Calculated properties

1. PdFeSb (space group P4/nmm, No. 129), +−+− spin arrangement: DFT-r2SCAN net magnetic moment μ 0.00 μ_B/atom
2. HfPtVS6 (space group P-31m): DFT (LDA) net magnetic moment μ 0.11 μ_B/atom
3. W2Fe3P (space group P63/mmc): DFT-PBEsol net magnetic moment μ 0.34 μ_B/atom
4. VNi$_2$PO$_7$ (space group Cm, No. 8), moments aligned in the same direction: N12 (remark: doubtful: the cell isn't fully relaxed) net magnetic moment μ 0.36 μ_B/atom
5. Pt$_2$Co$_4$Fe$_2$Mn (space group P3m1, No. 156), -2% isotropic strain within the (0001) plane: DFT-PBEsol net magnetic moment μ 1.30 μ_B/atom
6. Sn$_3$VS$_7$Se (space group P3m1, No. 156), -1% isotropic strain within the (0001) plane: rVV10 net magnetic moment μ 0.09 μ_B/atom
7. FeCo2Sn (space group P4/mmm), -1.6% biaxial strain in the (001) plane: DFT-r2SCAN net magnetic moment μ 1.47 μ_B/atom; vs lab value: FeCo2Sn (Fm-3m): saturation moment per atom = 1.295 μB (film, 5 K, magnetometry)
8. Ni$_2$PtMn$_3$ (space group Pmma, No. 51): HSEsol net magnetic moment μ 2.33 μ_B/atom
9. VZrTiS$_6$ (space group P3m1, No. 156): DFT-PBEsol net magnetic moment μ 0.11 μ_B/atom
10. Co$_2$O (space group Pnnm, No. 58), in the Co$_2$N lattice: AM05 net magnetic moment μ 1.29 μ_B/atom
11. URuSb2 (space group P4/nmm): PBEsol+SOC (remark: doubtful) net magnetic moment μ 0.14 μ_B/atom
12. Fe$_5$Co (space group Amm2, No. 38): DFT (LDA) net magnetic moment μ 0.01 μ_B/atom